Task: estimate the optPBE-vdW result for Ti2Pt3Zn2 in R-3m.
Answer: heat of formation -0.7 eV per atom

Q: What does DFT (r2SCAN) give for a neutral In-site vacancy (VIn) in monoclinic InSr2As2 in Cc (30-site supercell)?
A: The average outward breathing displacement of the defect's nearest neighbours is 0.058 Å and the maximum host-atom displacement Δr_max is 0.552 Å.

Q: What does hybrid DFT (HSE06) give for TiAg8 in I4/mmm (remark: doubtful: the run may have ended in a false, metastable or unconverged electronic or spin state)?
A: The near-Fermi-level density of states (DOS, window half-width ≈ 0.4 eV) is 0.394 states/eV per atom, the spin polarisation near the Fermi level is 25.52 % and the max. atomic spin moment ms is 1.566 μ_B.

Task: estimate the hybrid DFT (HSE06) result for Zr8PdPt7Sn2Ge2Si4 in Cm.
Answer: mean Pt–neighbor distance (8 nearest neighbors) 2.673 Å and mean Pd–neighbor distance (8 nearest neighbors) 2.665 Å

Q: What does PBEsol+SOC give for the cubic PuSb(001) surface in Fm-3m (6.1 Å thick film)?
A: The magnetization M is 2.3 μB per atom.

Q: What does hybrid DFT (HSE06) give for As substituting for S (site 2 of 2) in MgCu2SiS3Se in Cm (1 in 12)?
A: The substitutional energy is 2.5 eV.

Task: estimate the PBEsol+DMFT result for substitutional vanadium on the Pb site (site 2 of 2) in rhombohedral Pb2NiPtO6 in R3 (substituted fraction x = 1/6) (remark: not the ground state).
Answer: highest long-lived on-site d-electron moment in the paramagnetic (PM) phase 1.875 μ_B and max. instantaneous d moment 1.917 μ_B

Task: estimate the DFT-LDA result for the (110) surface of Sc8FeCu2 in C2/m (4.5 Å film) (remark: doubtful: it includes the strain energy of another functional's geometry).
Answer: surface formation energy 1.4 J/m2

Q: What does hybrid DFT (HSE06) give for CoPd in P-6m2 (remark: doubtful: the run may have ended in a false, metastable or unconverged electronic or spin state)?
A: The near-Fermi-level density of states (DOS, window half-width ≈ 0.4 eV) is 0.422 states/eV per atom, the spin polarisation near the Fermi level is -46.03 % and the max. atomic spin moment ms is 2.373 μ_B.
In the lab, Co0.5Pd0.5 (alloy, Fm-3m) shows an ordered moment of 1.97 μB (for Co, magnetic diffuse neutron scattering).

Task: estimate the hybrid DFT (HSE06) result for VCrIrSi in F-43m.
Answer: near-Fermi-level density of states (DOS, window half-width ≈ 0.4 eV) 0.097 states/eV per atom

Q: What does DFT (PBEsol) give for triclinic VAgO3 in P1 (remark: doubtful: it relaxed to a cell whose proportions differ from the given one's by over 8%)?
A: The calculated maximum gap around the Fermi energy is 1.338 eV and the calculated HOMO-LUMO gap is 1.338 eV.

Q: What does DFT (PBEsol) give for tetragonal IrMnHf2 in P4/mmm (remark: doubtful)?
A: The near-Fermi-level density of states (DOS, window half-width ≈ 0.2 eV) is 0.253 states/eV per atom and the ⟨vF⟩ is 2.785 10⁵ m/s.

Q: What does DFT (PBEsol) give for monoclinic TlCs2Sb in P21/m (remark: without LO-TO splitting)?
A: The maximum zone-center phonon frequency (no LO-TO splitting) is 117 cm⁻¹.

Task: estimate the r2SCAN+rVV10 result for rhombohedral Al4NiPt2 in R-3m.
Answer: near-Fermi-level density of states (DOS, window half-width ≈ 0.2 eV) 0.387 states/eV per atom

Q: What does DFT (PBEsol) give for the orthorhombic Al2PdFe2B2(100) surface in Cmmm (7.2 Å thick film)?
A: The work function φ is 4.7 eV.

Q: What does DFT (PBEsol) give for tetragonal Ru2SrGe2 in I4/mmm?
A: The near-Fermi-level density of states (DOS, window half-width ≈ 0.4 eV) is 0.514 states/eV per atom.